First-principles data

DFT (PBEsol) run on Li2ZnGe (F-43m), In substituting for Zn, 1 in 8 finished: lattice parameter along the a axis = 6.179 Å, doped-site bond distance d_avg, averaged over the 8 nearest neighbours = 2.795 Å, per-atom volume change ΔV/V_0 = 4.137 %
r2SCAN meta-GGA run on MgMn6Sn6 (P6/mmm) finished: lattice parameter along the a axis = 5.622 Å, unit-cell parameter c = 9.155 Å, crystallographic density D_x = 7.065 g cm⁻³, nearest-neighbor distance averaged over all atoms = 2.829 Å, average nearest-neighbor distance around Sn (CN = 6) = 2.835 Å; vs experiment: a = 5.517, c = 9.032 Å (powder, X-ray diffraction)
DFT (PBEsol) run on Sn3GeO8 (Cmmm) finished: lattice parameter along the a axis = 6.603 Å, unit cell dimension b = 6.632 Å, unit-cell parameter c = 6.262 Å
PBE+D3(BJ) run on ZnMgO2 (Pmma, no. 51), aluminum at the zinc position, sublattice concentration 1/8 finished: lattice parameter along the a axis = 4.316 Å, unit cell dimension b = 3.499 Å, unit-cell parameter c = 5.986 Å, doped-site bond distance d_avg, averaged over the 5 nearest neighbours = 1.893 Å, per-atom volume change ΔV/V_0 = -0.045 %
DFT (PBEsol) run on AlIn2N2As (Pm, no. 6) finished: lattice parameter along the a axis = 6.349 Å, unit cell dimension b = 3.548 Å, unit-cell parameter c = 9.029 Å
DFT (PBE) run on AlInCu2O4 (R-3m, no. 166), mercury at the indium position, sublattice concentration 1/4 finished: lattice parameter along the a axis = 3.115 Å, unit-cell parameter c = 35.21 Å, doped-site bond distance d_avg, averaged over the 6 nearest neighbours = 2.292 Å, per-atom volume change ΔV/V_0 = 0.883 %
DFT (PBE) run on Cu, substitutional silver, Ag doping level: 12.5% finished: lattice parameter along the a axis = 3.720 Å, doped-site bond distance d_avg, averaged over the 12 nearest neighbours = 2.630 Å, per-atom volume change ΔV/V_0 = 6.454 %
r2SCAN meta-GGA run on GeSi3 (P3m1, no. 156), aluminum at the silicon position (next to 1 Ge and 3 Si), sublattice concentration 1/27 finished: lattice parameter along the a axis = 3.878 Å, unit-cell parameter c = 6.406 Å, doped-site bond distance d_avg, averaged over the 4 nearest neighbours = 2.437 Å, per-atom volume change ΔV/V_0 = 0.654 %
PBE+D3(BJ) run on SnTiSe4 (P-3m1, no. 164), aluminum at the titanium position, +1% biaxial strain in the (0001) plane, 1/4 doping finished: lattice parameter along the a axis = 3.717 Å, unit-cell parameter c = 11.62 Å, doped-site bond distance d_avg, averaged over the 6 nearest neighbours = 2.577 Å, per-atom volume change ΔV/V_0 = -1.137 %
r2SCAN meta-GGA run on NaInTe2 (I4/mcm) finished: lattice parameter along the a axis = 8.369 Å, unit-cell parameter c = 7.251 Å, crystallographic density D_x = 5.140 g cm⁻³, nearest-neighbor distance averaged over all atoms = 3.010 Å, average nearest-neighbor distance around Na (CN = 10) = 3.572 Å; vs experiment: a = 8.33 Å
DFT-LDA run on 6H-ZnS (P63mc) finished: lattice parameter along the a axis = 3.743 Å, unit-cell parameter c = 18.38 Å, crystallographic density D_x = 4.353 g cm⁻³, nearest-neighbor distance averaged over all atoms = 2.293 Å, shortest interatomic distance = 2.293 Å; vs experiment: a = 3.82, c = 18.72 Å (6H), density 4.099 g/cm³ (6H)
DFT (PBE) run on Al3B4N6P (Imm2), C substituting for N (site 4 of 6), 8.33% C finished: lattice parameter along the a axis = 2.787 Å, unit cell dimension b = 2.932 Å, unit-cell parameter c = 30.07 Å, doped-site bond distance d_avg, averaged over the 4 nearest neighbours = 1.656 Å, per-atom volume change ΔV/V_0 = 2.022 %
DFT (PBEsol) run on Mg2SSe (C2/m), P substituting for S, under -2.4% of biaxial strain in the (11-20) plane ({110} on the underlying cubic axes), 1 in 9 finished: lattice parameter along the a axis = 6.354 Å, unit cell dimension b = 3.842 Å, unit-cell parameter c = 6.357 Å, doped-site bond distance d_avg, averaged over the 6 nearest neighbours = 2.609 Å, per-atom volume change ΔV/V_0 = 0.801 %
PBE+D3(BJ) run on TaZrHf2Se8 (P2/m, no. 10) finished: lattice parameter along the a axis = 6.319 Å, unit cell dimension b = 3.640 Å, unit-cell parameter c = 12.13 Å
DFT (PBEsol) run on TiTaC2 (P4/mmm, no. 123) finished: lattice parameter along the a axis = 3.095 Å, unit-cell parameter c = 4.368 Å, crystallographic density D_x = 10.04 g cm⁻³, nearest-neighbor distance averaged over all atoms = 2.184 Å, shortest interatomic distance = 2.184 Å
DFT (PBEsol) run on LaBi2FeO6 (R3), Cd substituting for Bi (6-fold site), 1 in 6 finished: lattice parameter along the a axis = 5.845 Å, unit-cell parameter c = 14.29 Å, doped-site bond distance d_avg, averaged over the 6 nearest neighbours = 2.438 Å, per-atom volume change ΔV/V_0 = -4.163 %